[vdW-DF-cx] TiMo3Se6Te2 in Imm2: mean density of states in a window of roughly ±0.4 eV centred on EF = 0.465 states/eV per atom
[SCAN] titanium(IV) sulfide (TiS2) in P6_3mc: computed lowest direct band-gap energy E_dir = 0.637 eV
[BEEF-vdW] Pt5NiGeSi2 in I-4m2: mean density of states in a window of roughly ±0.2 eV centred on EF = 0.338 states/eV per atom
[rev-vdW-DF2] RuNiCuAl in P4mm: mean density of states in a window of roughly ±0.2 eV centred on EF = 0.969 states/eV per atom, Fermi velocity averaged over the Fermi surface = 2.934 10⁵ m/s
[MACE-MPA-0+D3(BJ) (machine-learned potential)] Ag4CuAuNb2Te8 in I-4m2: V/N = 29.5 Å³ per atom
[N12] Sr2AuP in R3m: formation enthalpy = -0.67 eV atom⁻¹
[HSE06@PBE] Sr2NCl in R-3m, on the lattice of Ca2NCl: computed energy gap = 2.58 eV
[HSE06] TaRh6Ga in P4/mmm: computed energy gap = 0.00 eV
[AM05] ZnIr2Ge in Fm-3m (remark: doubtful: it includes the strain energy of another functional's geometry): formation enthalpy = -0.21 eV atom⁻¹
[PBEsol] Ge2Se3 in C2/c: mean distance between the germanium site and the 6 closest atoms = 2.846 Å
[PET-OMAD-S+D3(BJ) (machine-learned potential)] Hf4IrRh3As4 in P-43m: K0 = 185 GPa
[MACE-MPA-0 (machine-learned potential)] Ce2Au2O2TeS in Imma: lowest Γ-point phonon frequency excluding acoustic modes (imaginary reported as negative) = -43.42 cm⁻¹
[PBEsol] CSi5 in R32: stiffness matrix element C44 = 53.36 GPa, Poisson's ratio (Hill) = 0.233, Vickers hardness HV from an empirical formula = 10.88 GPa, speed of sound (longitudinal, polycrystalline) = 8.880 km s⁻¹, transverse sound velocity vt of the polycrystalline aggregate = 5.242 km s⁻¹, Debye temperature ΘD from the average sound velocity = 685.0 K
[SevenNet-l3i5 (machine-learned potential)] YTiCl6 in Fm-3m: formation enthalpy = -1.90 eV atom⁻¹
[MACE-MPA-0 (machine-learned potential)] BaAl2O4 in P6322, -1.2% biaxial strain in the (0001) plane: V/N = 15.2 Å³ per atom; vs expt.: unstrained BaAl2O4 (P6322): volume 14.82 Å³/atom (diffraction)
[r²SCAN] Y2Re2CSi2 in C2/m, at 3 GPa: mean density of states in a window of roughly ±0.2 eV centred on EF = 0.515 states/eV per atom
[r²SCAN] ZrAuIn in P-43m: V/N = 23.6 Å³ per atom
[HSE12] Sr2Pd3ZnGe4 in P-4m2: mean density of states in a window of roughly ±0.2 eV centred on EF = 0.330 states/eV per atom
[r²SCAN] Mg3Hg4STe6 in R3m: conduction-band effective mass = 0.06 m_0
[RPA@r²SCAN] CaPd3B in Pm-3m (remark: doubtful: it includes the strain energy of another functional's geometry): formation enthalpy = -0.55 eV atom⁻¹
[r²SCAN] TiFeNi2 in I4/mmm (remark: doubtful): speed of sound (longitudinal, polycrystalline) = 6.271 km s⁻¹, transverse sound velocity vt of the polycrystalline aggregate = 3.419 km s⁻¹, Debye temperature ΘD from the average sound velocity = 497.4 K
[r²SCAN] Ti4CrMoPt2 in P4/mmm (remark: doubtful: the cells may be in different spin or electronic states, so their differences needn't come from the stated change): mean density of states in a window of roughly ±0.2 eV centred on EF = 0.673 states/eV per atom, shear modulus (VRH average) = 59.07 GPa, isotropic Young's modulus in the Voigt–Reuss–Hill (VRH) scheme = 160.9 GPa, stiffness matrix element C11 = 291.4 GPa, stiffness matrix element C12 = 162.4 GPa, stiffness matrix element C13 = 128.5 GPa
[AM05] LiLaSe2 in R-3m (remark: without LO-TO splitting): top zone-centre optical mode = 261 cm⁻¹
[r²SCAN] Hf3Ni4Si4 in Immm: unit-cell parameter a = 3.823 Å, b lattice parameter = 6.324 Å, c-axis length = 12.56 Å, crystallographic density Dx = 9.654 g/cm3, average nearest-neighbor distance = 2.435 Å